First-principles data

Task: estimate the GFN1-xTB (tight binding) result for SnSi4C2Ge3 [Cm] (+1% uniaxial strain along [001]).
Answer: density of states within about 0.2 eV of the Fermi level 0.027 states/eV per atom, energy relative to the unstrained cell 0.968 meV/atom and uniaxial stress, positive in tension 1.716 GPa

In experiments on Bi (R-3m), the volume is 34.99 Å³/atom (4 K, diffraction).
Task: estimate the PET-OMat-S (machine-learned potential) result for Bi-I.
Answer: volume 37 Å³ per atom

Q: What does GGA-PBEsol give for Ca2TiGeAs4 [I-4]?
A: The density is 4.258 g/cm³, the mean distance to the nearest neighbour is 2.571 Å, the lattice constant a is 7.076 Å, the lattice constant c is 7.794 Å and the mean distance from the As site to its 2 nearest neighbours is 2.436 Å.

Task: estimate the PBE+D3(BJ) result for Sn₂La₃Ca₃ [Pmmm, No. 47] (remark: doubtful: it includes the strain energy of another functional's geometry).
Answer: energy of formation -0.5 eV per atom

Q: What does LDA give for ordered Si₀.₅Sn₀.₅ [F-43m, No. 216]?
A: The volume is 27 Å³ per atom.

Task: estimate the LDA result for W₃NbS₈ [Pmm2, No. 25] (under biaxial strain of +3.6% in the (010) plane, other dimensions fixed).
Answer: density of states within about 0.4 eV of the Fermi level 0.215 states/eV per atom

Task: estimate the GGA-PBE result for ordered Mg₀.₅Hg₀.₅F₂ [Cmmm, No. 65] (under biaxial strain of +1.6% in the (100) plane, other dimensions fixed) (remark: without LO-TO splitting).
Answer: top optical phonon 434 cm⁻¹

As measured, BP (zinc blende, F-43m) has a highest zone-centre phonon of 794 cm⁻¹ (300 K, Raman scattering).
Task: estimate the rev-vdW-DF2 result for BP [P6₃/mmc, No. 194] (remark: without LO-TO splitting).
Answer: top optical phonon 961 cm⁻¹

Task: estimate the PBE+D3(BJ) result for TaMoAs2Cl2 [Cm] (-1.2% uniaxial strain along [001]).
Answer: volume 18 Å³ per atom

Q: What does GGA-PBEsol give for NbMn₂TiO₈ [Cmmm, No. 65] (remark: not the ground state)?
A: The density of states within about 0.4 eV of the Fermi level is 0.390 states/eV per atom and the spin polarisation near the Fermi level is -39.83 %.

Q: What does r²SCAN+D3(BJ)-ATM give for rutile-type CuF₂ [P4₂/mnm, No. 136]?
A: The net moment is 0.3 μB per atom.

Q: What does r²SCAN+D3(BJ) give for rock salt InTe (P = 4 GPa)?
A: The density of states within about 0.2 eV of the Fermi level is 0.414 states/eV per atom.

Task: estimate the MACE-MPA-0 (machine-learned potential) result for Al₂GaAs₃ [Cm, No. 8] (ordering with Cm symmetry, 44% of pairs unlike).
Answer: volume 23 Å³ per atom

Task: estimate the GGA-PBE result for RuTiSr₂O₆ [I4/m, No. 87] ((100) in-plane biaxial strain of -3.6%).
Answer: spin polarisation near the Fermi level -58.17 %, largest spin moment on one atom 1.338 μB and mean in-plane stress, positive in tension -13.16 GPa

Q: What does vdW-DF-cx give for Zr2SSe3 [P3m1] (on the lattice of Mo2SSe3)?
A: The density of states within about 0.2 eV of the Fermi level is 0.626 states/eV per atom.

Task: estimate the MACE-MPA-0 (machine-learned potential) result for CuSn2ZnO4 [I4mm] (remark: doubtful: it includes the strain energy of another functional's geometry).
Answer: energy of formation -1.1 eV per atom

When BN (P63mc) is measured, the formation enthalpy is -262 kJ/mol, or -1.36 eV/atom (w-BN (wurtzitic), 298 K, derived from measured w-BN to h-BN transformation enthalpy, differential scanning calorimetry).
Q: What does SevenNet-l3i5 (machine-learned potential) give for w-BN [P6₃mc, No. 186] (remark: doubtful: it includes the strain energy of another functional's geometry)?
A: The energy of formation is -1.2 eV per atom.

Task: estimate the MACE-MPA-0 (machine-learned potential) result for Ru₃WO₈ [Cmmm, No. 65].
Answer: bulk modulus 217 GPa

Task: estimate the GW (G₀W₀@PBE) result for ordered Hf₀.₂₅Zr₀.₇₅O₂ [P-4m2, No. 115].
Answer: calculated band gap 5.7 eV

Task: estimate the PBE+U result for K2Co3O4 [C2/c].
Answer: largest spin moment on one atom 2.630 μB

Q: What does SevenNet-0 (machine-learned potential) give for Cu2NiPbS4 [I-4] (-0.8% uniaxial strain along [001])?
A: The energy relative to the unstrained cell is 0.063 meV/atom and the uniaxial stress, positive in tension is -0.126 GPa.

Measurements on unstrained NbC (NaCl type, Fm-3m) find a band gap of 0 eV (a metal, no gap).
Q: What does LDA give for rock salt NbC [Fm-3m, No. 225] ((001) in-plane biaxial strain of -2.4%)?
A: The calculated band gap is 0.0 eV.

Experimentally, unstrained MnS (Fm-3m) has a volume of 17.82 Å³/atom (diffraction).
Q: What does MACE-MPA-0 (machine-learned potential) give for rock salt MnS ((001) in-plane biaxial strain of -1.2%) (remark: not the ground state)?
A: The volume is 16 Å³ per atom.

Q: What does GGA-PBEsol give for ScLa₃O₆ [R3, No. 146]?
A: The volume is 15 Å³ per atom.

Task: estimate the GGA-PBEsol result for Al₂ScBiO₆ [I-42m, No. 121] (P = 2 GPa).
Answer: change in volume -0.958 %

Task: estimate the PBE+D3(BJ) result for NaLiBa2Bi2 [P-62m].
Answer: volume 34 Å³ per atom

Q: What does GGA-PBE give for ordered AlP₀.₅As₀.₅ [P3m1, No. 156] ((0001) in-plane biaxial strain of +1%)?
A: The lattice constant a is 4.003 Å, the lattice constant c is 6.484 Å, the density is 2.950 g/cm³, the mean distance to the nearest neighbour is 2.421 Å, the shortest distance from As to its first shell of neighbours is 2.465 Å and the longest distance from As to its first shell of neighbours is 2.488 Å.

Measurements on ScN (Fm-3m) find a volume of 10.94 Å³/atom (diffraction).
Task: estimate the GGA-PBE result for layered hexagonal ScN.
Answer: volume 14 Å³ per atom

Q: What does HSE give for ordered PbSe₀.₂₅Te₀.₇₅ [R-3m, No. 166]?
A: The calculated smallest direct gap is 1.153 eV.

Q: What does PET-OMat-S (machine-learned potential) give for CuCoLaSi₂ [I-4m2, No. 119] (remark: without LO-TO splitting)?
A: The top optical phonon is 332 cm⁻¹.

In experiments on unstrained ZrNCl (R-3m), the band gap is 3.0 eV.
Task: estimate the HSE result for beta-ZrNCl ((0001) in-plane biaxial strain of -1.5%).
Answer: calculated band gap 2.7 eV

Q: What does r²SCAN+rVV10 give for WVS₂Se₂ [P3m1, No. 156] (using the TaWS₂Se₂ cell parameters)?
A: The net moment is 0.2 μB per atom.